DFT results

1. P in Fmmm, no. 69, external pressure of 3 GPa: HSE06+D3(BJ) volume 13.3 Å³/atom [experiment: P (Cmce) at ambient pressure: volume 19.03 Å³/atom (293 K, diffraction)]
2. CdGa4S7 in C2/c: GGA-PBEsol (remark: doubtful) hole mass (harmonic mean over directions) 0.729 m_e
3. MoFeIr2 in P4/mmm, no. 123: mTASK density of states within about 0.2 eV of the Fermi level 0.569 states/eV per atom, mean Fermi velocity 4.657 10⁵ m/s
4. Ta2NbRe4 in C2/m, no. 12: GGA-PBEsol density of states within about 0.2 eV of the Fermi level 0.617 states/eV per atom, shear modulus (Hill average) 143.5 GPa, Young's modulus (Hill average) 372.0 GPa, Poisson's ratio (Hill average) 0.296, longitudinal speed of sound in a polycrystal 5.235 km/s, transverse speed of sound in a polycrystal 2.817 km/s
5. C3H5Cl5NNb in Pna2_1, no. 33: DFT-LDA calculated band gap 2.31 eV
6. Hf4Pt3Au in Pm: GGA-PBEsol elastic Debye temperature 231.0 K
7. BaMg2AgSi in I4mm, no. 107: r²SCAN-L (remark: doubtful: the average over energy may be far from the value at the Fermi level itself, and can even change the other way) density of states within about 0.2 eV of the Fermi level 0.441 states/eV per atom
8. La2Rh4IrAs3 in P-4m2: MACE-MPA-0 (machine-learned potential) lowest optical phonon at the zone centre (negative if imaginary) -35.48 cm⁻¹
9. SrScIr2Ga2 in P-3m1: WC density of states within about 0.2 eV of the Fermi level 0.324 states/eV per atom
10. CsAgSe in Cmcm, no. 63: GGA-PBEsol shear modulus (Hill average) 5.87 GPa, Young's modulus (Hill average) 15.51 GPa, Poisson's ratio (Hill average) 0.321, longitudinal speed of sound in a polycrystal 2.210 km/s, transverse speed of sound in a polycrystal 1.134 km/s
11. Na2TlPO4 in I-42m, no. 121: r2SCAN meta-GGA formation energy -2.16 eV/atom
12. Tl2AgSb in Amm2, no. 38: HSE06 hybrid DFT (remark: doubtful: it includes the strain energy of another functional's geometry) formation energy 0.08 eV/atom